| Compound | Space group | System | lab value | Method | Calculated band gap [eV] |
|---|---|---|---|---|---|
| ordered InP$_{0.25}$As$_{0.5}$Sb$_{0.25}$ | Cm | (001) biaxial strain, ε = -0.75% | - | DFT-PBEsol | 0.00 |
| α-quartz BeF2 | P3121 | - | - | HSE06@PBE | 10.70 |
| ordered Zr$_{0.5}$Ti$_{0.5}$O$_{2}$ | P$\bar{4}$m2 | - | Zr0.5Ti0.5O2 (alloy, Pbcn): band gap = 3.65 eV (diffuse reflectance at room temperature) | WC | 2.38 |
| Ga$_{2}$SbBi | R3m | - | - | DFT-HSE06 | 0.00 |
| ordered HgS$_{0.5}$Te$_{0.5}$ | P3m1 | uniaxial ε_[0001] = +2%, ε$_{⊥}$ = 0 | - | r2SCAN+D3(BJ) | 0.00 |
| niobia | P2$_{1}$/m | uniaxially strained by -1.2% along [100] | unstrained Nb2O5 (amorphous): band gap = 3.4 eV | DFT (LDA) | 2.59 |
| BaAlGeH | P3m1 | - | - | DFT-HSE06 | 1.25 |
| T1-phase NaNbO3 | Cmcm | -1.5% biaxial strain in the (001) plane | unstrained NaNbO3 (Pbcm): band gap = 3.4 eV (approximate typical value) | HSE06@PBE | 3.63 |
| tantalum(V) oxide | Cmmm | - | Ta2O5 (phase not stated): band gap = 4.0 eV | GW (G₀W₀@PBE) | 3.41 |
| simple cubic elemental antimony | - | initial space group: Pm-3m | Sb (amorphous): band gap = 0.1 eV | r2SCAN+D3(BJ) | 0.00 |
| calcium difluoride | Fm$\bar{3}$m | - | band gap = 12.0 eV (fluorite) | PBE0@PBE | 10.29 |
| CuAlC$_{2}$O$_{6}$ | R$\bar{3}$ | (0001) biaxial strain, ε = +1.5% | - | revPBE | 1.41 |
| In2S3 | I41/amd | -1.5% biaxial strain in the (001) plane | unstrained In2S3 (β, I41/amd): band gap = 2.0 eV | DFT (LDA) | 0.98 |
| SrPbF$_{4}$ (strontium lead fluoride) | P4/nmm | - | - | rev-vdW-DF2 | 4.19 |
| GeBi$_{2}$Te$_{4}$ | - | freestanding sheet | - | DFT-PBEsol | 0.92 |
| GeBi$_{3}$SbTe$_{7}$ | P3m1 | (0001) biaxial strain, ε = -2.25% | - | HSE06@PBE | 0.72 |